Computed values

Crystal; Space group; Case; experiment; Method; Remark; Result
L12 Au3Cu; -; uniaxial strain ε = -1.5% along [111]; -; EAM (force field); -; lowest zone-center optical phonon frequency (negative if imaginary) 82.68 cm-1
SrPdSn2Si; I4mm, no. 107; -; -; HSE06; -; "elastic tensor component C33 108.4 GPa; elastic tensor component C44 37.77 GPa; polycrystalline Poisson's ratio ν (Hill average) 0.306; aggregate compressional wave velocity VP 4.194 km s⁻¹; isotropic aggregate VS 2.216 km s⁻¹; ΘD (elastic) 258.1 K"
TiRuAl2; F-43m, no. 216; under 4 GPa pressure; -; r2SCAN; -; "a-axis lattice constant 6.073 Å; crystallographic density Dx 6.017 g/cm3; mean NN distance 2.630 Å; shortest Ru nearest-neighbour distance 2.630 Å; longest Ru bond length in the first coordination shell 2.630 Å; volume change -2.160 %"
Cd4SSe2Te; P-4m2; at 6 GPa; -; r2SCAN; -; lowest zone-center optical phonon frequency (negative if imaginary) 11.96 cm-1
Ni5Au; P4/mmm; -; -; PBEsol; without LO-TO splitting; highest optical phonon frequency at Γ 280 cm-1
NbVMo; P3m1, no. 156; -; -; r2SCAN; -; "phonon-limited basal-plane resistivity at 300 K 14.02 μΩ·cm; c-axis ρe-ph at 300 K 14.57 μΩ·cm; electron-phonon interaction constant lambda 0.598; electronic mean free path at T = 300 K 4.652 nm"
PdF4; I41md, no. 109; -; -; AK13; -; calculated Eg 1.28 eV
CsClF6; R-3, no. 148; -; -; SevenNet-l3i5 (machine-learned potential); -; E_form -1.28 eV atom⁻¹
CsSrF3; R3c; on the lattice of CsBaF3; -; PBEsol; -; "⟨ε∞⟩ 2.150; n_avg (long-wavelength limit, mean over directions) 1.466; ne − no 0.002"
GaAl2PAs2; Imm2; -; -; PBEsol; -; "crystallographic density Dx 3.843 g/cm3; mean NN distance 2.396 Å; a-axis lattice constant 3.959 Å; unit-cell parameter b 11.88 Å; unit-cell edge length c 5.597 Å; average As-site bond length (4 nearest neighbors) 2.448 Å"
Mg2Zn3CdS2Se4; P1, no. 1; under biaxial strain of -1.5% in the (100) plane; -; HSE06; -; V/N 23.5 A^3/atom
La4As; Pm-3m, no. 221; -; -; WC; -; E_form -0.31 eV atom⁻¹
BaNiO3; P63mc, no. 186; uniaxial strain ε = +0.8% along [1-100]; unstrained BaNiO3 (P63mc): volume 13.20 Å³/atom (diffraction); MACE-MPA-0 (machine-learned potential); -; V/N 13.7 A^3/atom
PbCdS2; P3m1, no. 156; -; -; rVV10; -; lowest zone-center optical phonon frequency (negative if imaginary) 17.62 cm-1
Hg2Zn3S3Te2; R3m, no. 160; -; -; Stillinger-Weber (force field); -; "elastic tensor component C44 22.19 GPa; polycrystalline Poisson's ratio ν (Hill average) 0.354; aggregate compressional wave velocity VP 4.348 km s⁻¹; isotropic aggregate VS 2.065 km s⁻¹; ΘD (elastic) 236.7 K"
LiAg3HfSe4; P-43m, no. 215; -; -; r2SCAN; -; hole effective mass mh* harmonically averaged over directions 0.632 mₑ
CdP2; P63/mmc, no. 194; -; -; LDA; doubtful: it relaxed to a cell whose proportions differ from the given one's by over 8%; E_form 0.10 eV atom⁻¹
Li2RhSb; F-43m; -; -; rev-vdW-DF2; -; "DOS within ~0.2 eV of EF 0.540 states/eV per atom; Fermi-surface average of vF 5.922 10⁵ m/s; G_VRH 25.64 GPa; polycrystalline Young's modulus (Hill) 69.41 GPa; elastic tensor component C11 88.79 GPa; elastic tensor component C12 74.22 GPa"
VAgSi2; P4/mmm, no. 123; -; -; PBEsol+DMFT; -; "max. long-lived d moment (PM state) 0.281 μB; largest equal-time local magnetic moment of any d shell 1.834 μB; quasiparticle mass renormalization 1.221"
Mg2CuSi2; P4/mbm; -; -; PET-OMAD-S (machine-learned potential); -; "G_VRH 25.02 GPa; polycrystalline Young's modulus (Hill) 67.87 GPa; elastic tensor component C11 115.3 GPa; elastic tensor component C12 79.15 GPa; elastic tensor component C13 52.07 GPa; elastic tensor component C33 115.6 GPa"
V2O3; Immm, no. 71; -; V2O3 (R-3c): plasma energy 1.34 eV (in the basal plane, with a mid-infrared band fitted separately, at 200 K, from reflectance in the basal plane, on a single crystal); PBEsol; -; "DOS within ~0.2 eV of EF 0.462 states/eV per atom; Drude ħω_p (rms average over x, y and z) 3.002 eV; direction-averaged resistivity scaling figure of merit (ρ0λ) 15.11 10⁻¹⁶ Ω m²"
CdHg3Zn4Se8; P3m1, no. 156; -; -; Stillinger-Weber (force field); -; bulk modulus B 59 GPa
Rb2NaTlI4; P2/m, no. 10; -; -; PBEsol; -; "isotropic aggregate VS 1.189 km s⁻¹; ΘD (elastic) 113.2 K"
Sr3MoO6; C2/m, no. 12; -; -; PBEsol; -; E_form -2.72 eV atom⁻¹
TiSi5C6; P3m1, no. 156; -; -; GFN1-xTB (tight binding); -; "elastic tensor component C13 96.34 GPa; elastic tensor component C33 358.0 GPa; elastic tensor component C44 73.37 GPa; polycrystalline Poisson's ratio ν (Hill average) 0.278; aggregate compressional wave velocity VP 10.15 km s⁻¹; isotropic aggregate VS 5.633 km s⁻¹"
ZrCuAl5; P4/mmm, no. 123; -; -; PET-OMAD-S (machine-learned potential); -; lowest zone-center optical phonon frequency (negative if imaginary) 134.9 cm-1
Ta3Zn; Pm-3n; -; -; PET-OMat-S (machine-learned potential); -; lowest zone-center optical phonon frequency (negative if imaginary) 51.57 cm-1
HfTiCu4Al2; P-6m2, no. 187; -; -; PBEsol; without LO-TO splitting; highest optical phonon frequency at Γ 347 cm-1
cubic double perovskite Sr2MnWO6; -; -; -; PBEsol; -; net magnetic moment μ 0.10 μB per atom
MnCoNi4; Pmm2, no. 25; under 20 GPa pressure; -; PBEsol+SOC; -; "DOS within ~0.2 eV of EF 1.487 states/eV per atom; maximum spin magnetic moment on a single atom 2.320 μB; largest magnitude of the atomic orbital moment μL 0.071 μB"
β-Sn; I41/amd, no. 141; uniaxial strain ε = +0.5% along [001]; -; LDA+SOC; -; lowest zone-center optical phonon frequency (negative if imaginary) 46.71 cm-1
GaAl2InPAs3; Pm, no. 6; -; -; r2SCAN; -; mixing energy relative to GaAl3PAs3 and GaIn3PAs3 in the Pmm2 structure 6.429 meV per atom